First-principles data

Compound	Space group	System	Method	Atomic volume [Å³/atom]	experiment
fluorite-type cobalt disilicide	Fm-3m, cubic	at p = 6 GPa	PET-OMat-S (machine-learned potential)	12	CoSi2 (Fm-3m) at ambient pressure: volume 12.87 Å³/atom (diffraction)